First-principles data

HSE06+D3(BJ) predicts that Be₂₆AsTe₂₅ in R3 has a calculated largest gap near E_F of 2.374 eV and a calculated gap between the highest occupied and lowest unoccupied levels of 0.000 eV.

SCAN+rVV10 predicts that tetragonal PbTiO3 in P4mm has a calculated largest gap near E_F of 2.208 eV and a calculated gap between the highest occupied and lowest unoccupied levels of 2.208 eV.

DFT-HSE06 predicts that a neutral S vacancy (VS) (site 5 of 6) in Zn₄S₃Te in R3m (48 atoms/cell) has a calculated largest gap near E_F of 0.844 eV and a calculated gap between the highest occupied and lowest unoccupied levels of 0.844 eV.

r²SCANh gives a neutral I vacancy (VI) in AgC₄NH₃I in P-1 (60 atoms/cell) a calculated largest gap near E_F of 2.364 eV, a net magnetic moment of the simulation cell (spin only) of 1 μB and a largest local spin magnetic moment μ_spin of 0.066 μB. In the lab, undoped AgC4NH3I (P-1) shows an optical gap of 2.92 eV (powder, diffuse reflectance).

DFT-r2SCAN gives Y₆ScAlN₈ in R-3m a calculated largest gap near E_F of 0.593 eV and a calculated gap between the highest occupied and lowest unoccupied levels of 0.593 eV.

DFT-HSE06 predicts that HgGa4Sb4Te in R3m has a calculated largest gap near E_F of 0.507 eV and a calculated gap between the highest occupied and lowest unoccupied levels of 0.507 eV.

DFT-HSE06 predicts that substitutional Bi on the Te site (Bi(Te)) in Cu₃VS₃Te in R3m (substituted fraction x = 1/4) has a calculated largest gap near E_F of 1.196 eV and a calculated gap between the highest occupied and lowest unoccupied levels of 0.000 eV.

N12 gives a neutral Ni self-interstitial (Niᵢ) in nickelous sulfate (NiSO₄) in Cmcm (36 atoms/cell) (remark: not the ground state) a calculated largest gap near E_F of 0.696 eV and a calculated gap between the highest occupied and lowest unoccupied levels of 0.000 eV.

DFT-PBEsol gives a neutral V interstitial in SrHfV2O8 in P-3m1 (36-atom cell) a calculated largest gap near E_F of 2.633 eV and a calculated gap between the highest occupied and lowest unoccupied levels of 0.000 eV.

DFT-HSE06 gives a neutral Tl self-interstitial (Tlᵢ) in BaTlO₆I in P312 (27 atoms/cell) a calculated largest gap near E_F of 0.925 eV, a calculated gap between the highest occupied and lowest unoccupied levels of 0.925 eV, a net magnetic moment of the simulation cell (spin only) of 1 μB and a largest local spin magnetic moment μ_spin of 0.219 μB.

DFT-HSE06 predicts that substitutional vanadium on the Hf site in a sheet of Hf₃S₄Se₂ (substituted fraction x = 1/12) (remark: doubtful) has a calculated largest gap near E_F of 1.140 eV.

DFT-PBEsol gives substitutional Ga on the Zn site (GaZn) (site 3 of 5) in MgZn₅O₆ in Pm (substituted fraction x = 1/10) a calculated largest gap near E_F of 0.797 eV and a calculated gap between the highest occupied and lowest unoccupied levels of 0.000 eV.

r²SCAN+rVV10 gives substitutional vanadium on the Ta site in M'-yttrium orthotantalate in P2/c (substituted fraction x = 1/4) a calculated largest gap near E_F of 2.754 eV and a calculated gap between the highest occupied and lowest unoccupied levels of 2.754 eV. In the lab, undoped YTaO4 (P2/c) shows a band gap of 5.1 eV (powder, absorption edge and luminescence excitation).

B3LYP gives substitutional Se on the Te site (SeTe) (site 1 of 3) in Cd₆STe₅ in C222 (substituted fraction x = 1/20) a calculated largest gap near E_F of 1.729 eV and a calculated gap between the highest occupied and lowest unoccupied levels of 1.729 eV.

DFT (LDA) predicts that substitutional Se on the S site (SeS) (site 2 of 2) in potassium sulfhydrate (KHS) in Pmc2₁ (substituted fraction x = 1/8) has a calculated largest gap near E_F of 2.645 eV and a calculated gap between the highest occupied and lowest unoccupied levels of 2.645 eV.

WC predicts that substitutional Sb on the Te site (SbTe) (site 5 of 6) in ZnCdTe₂ in P3m1 (substituted fraction x = 1/18) has a calculated largest gap near E_F of 0.374 eV and a calculated gap between the highest occupied and lowest unoccupied levels of 0.000 eV.